Simulation summary

Experimentally, Co7 Y2 (phase not stated) has a saturation moment per atom of 0.822 μB. Within r²SCAN, Co7 Y2 in R-3m, No. 166 is found to have a maximum on-site magnetic moment of 1.88 μB, a saturation magnetisation μ_0M_s of 0.92 T and a modulus of the electron spin polarization P(E_F) of 65 %.
Li1 Lu1 O2 in P3m1, No. 156 was studied in r²SCAN, where its net spin moment equals 0.00 μB/atom.
monoclinic RbTaO3 was studied in r²SCAN, where its ρ_calc equals 6.27 g cm⁻³, its energy relative to the most stable decomposition products equals -30 meV atom⁻¹ and its cohesive energy equals 6.30 eV per atom.
In the lab, SrFe0.5Ni0.5O3 (alloy, Pm-3m) shows a saturation moment per atom of 0.36 μB (5 K, SQUID magnetometry). Fe1 Ni1 O6 Sr2 in Fm-3m, No. 225 was studied in r²SCAN, where its maximum on-site magnetic moment equals 2.83 μB, its saturation magnetisation μ_0M_s equals 0.47 T, its modulus of the electron spin polarization P(E_F) equals 45 % and its magnetic energy difference ΔE = E_other − E_FM (lowest-energy other order) equals 54 meV per magnetic atom.
Ag5 Li7 Se6 in C2, No. 5 (ion: Ag, by: vacancy, directions: 3) was studied in a learned potential (on structures that it relaxed and DFT didn't), where its E_m(V_Ag) for 3D percolation (MLIP) equals 0.15 eV.
Within r2SCAN+U, Cr1 F4 Li1 in I41md, No. 109 is found to have a V/N of 10.4 Å^3/atom.
As measured, MgWO4 (P2/c) has a density of 6.89 g/cm³. wolframite-type MgWO4 (no spin) was studied in r²SCAN, where its ρ_calc equals 6.89 g cm⁻³ and its cohesive energy equals 6.16 eV per atom.
Te8IBr in P1 was studied in r2SCAN+rVV10, where its formation energy from the elements equals -0.04 eV per atom.
Within r²SCAN, Be1 Mn2 Ti2 Zn1 in C2/m, No. 12 is found to have a maximum on-site magnetic moment of 3.19 μB, a saturation magnetisation μ_0M_s of 0.49 T and a modulus of the electron spin polarization P(E_F) of 8 %.
NaNi2AlO6 in P2/m was studied in r2SCAN+rVV10, where its formation energy from the elements equals -1.73 eV per atom.
stannite-type Cu2ZnSiTe4 was studied in r2SCAN+rVV10, where its net spin moment equals 0.00 μB/atom.
GdAl2Si2 in P-3m1 was studied in PBE, where its net spin moment equals 1.40 μB/atom.
Within r²SCAN, GePO2F5 in I212121 is found to have a theoretical band gap of 4.92 eV.
Within r2SCAN+rVV10, Cl14 Li3 Ti3 in P1, No. 1 (remark: the magnetic order is undecided) is found to have a maximum on-site magnetic moment of 0.74 μB, a saturation magnetisation μ_0M_s of 0.02 T and a magnetic energy difference ΔE = E_other − E_FM (lowest-energy other order) of 0.0 meV per magnetic atom.
Within G0W0 with spin-orbit coupling, dolomite-type Mg0.5Cd0.5CO3 is found to have a theoretical band gap of 6.92 eV.
F8 Mn3 V1 in P-31m, No. 162 was studied in r2SCAN+U, where its ρ_calc equals 4.02 g cm⁻³ and its energy relative to the most stable decomposition products equals 36 meV atom⁻¹.
Within r2SCAN+D4, Bi1 Se6 Y3 in P21/m, No. 11 is found to have a V/N of 25.3 Å^3/atom.
Ge2 La1 Na1 in Cmcm, No. 63 was studied in PBE, where its net spin moment equals 0.00 μB/atom.
F6 Ge1 Mn1 in Fm-3m, No. 225 was studied in r2SCAN+U+rVV10, where its net spin moment equals 0.00 μB/atom.
P1 S3 V1 in R-3, No. 148 (transition: Néel) was studied in PBE+U linear response, where its linear-response Curie–Weiss temperature Θ_CW equals -652 K, its magnon bandwidth from linear-response theory equals 122 meV and its spin-wave velocity (linear response) equals 45.3 km s⁻¹.
In experiments on Al2O3(H2O) (boehmite, Cmcm), the formation enthalpy is -1974.8 kJ/mol, or -2.5584 eV/atom (298 K). Al1 H1 O2 in R3m, No. 160 (no spin) was studied in r2SCAN+rVV10, where its formation energy from the elements equals -2.52 eV per atom.
Co1 Cu2 in P-3m1, No. 164 was studied in r²SCAN, where its formation energy from the elements equals 0.05 eV per atom.
Within r2SCAN+U, Ag1 F4 Mo1 O2 in C2/m, No. 12 is found to have a V/N of 15.2 Å^3/atom.
Within PBE, ordered Ta0.25Nb0.75B in Pmm2, No. 25 is found to have a net spin moment of 0.00 μB/atom.
I4 S1 Sb4 Se3 in Pm, No. 6 was studied in HSE06, where its theoretical band gap equals 1.93 eV.
Within G0W0 from r2SCAN, H2 Mo1 S2 in P-6m2, No. 187 is found to have a smallest direct energy gap from single-shot GW with r²SCAN orbitals and eigenvalues of 2.31 eV and a ΔE_g (direct minus fundamental, G0W0 from r²SCAN) of 0.19 eV.
La2BeTiO6 in R-3 was studied in HSE06, where its theoretical direct gap E_g^dir equals 4.79 eV, its ρ_calc equals 6.54 g cm⁻³ and its energy relative to the most stable decomposition products equals 155 meV atom⁻¹.
Within PBE, Cs3CrSe3 in P63/mcm is found to have a formation energy from the elements of -0.85 eV per atom.
Mg(SO3F)2·2H2O in P-1, No. 2 was studied in HSE06+D3, where its formation energy from the elements equals -1.64 eV per atom.
In experiments on Lu2V2O7 (Fd-3m), the ordered moment is 0.95 μB (powder, for V, 5 K, SQUID saturation moment per V) and the saturation moment per atom is 0.169 μB (pyrochlore, 4.2 K). Within r2SCAN+U, pyrochlore Lu2V2O7 is found to have a maximum on-site magnetic moment of 0.84 μB and a saturation magnetisation μ_0M_s of 0.19 T.
Within r2SCAN+rVV10, Cs3 Pa1 S4 in Pnma, No. 62 is found to have a theoretical direct gap E_g^dir of 1.92 eV.
Measurements on Ni1 O6 Sr2 W1 (I4/m) find a volume of 12.22 Å³/atom (diffraction). Ni1 O6 Sr2 W1 in P2, No. 3 was studied in r2SCAN+U, where its V/N equals 14.7 Å^3/atom.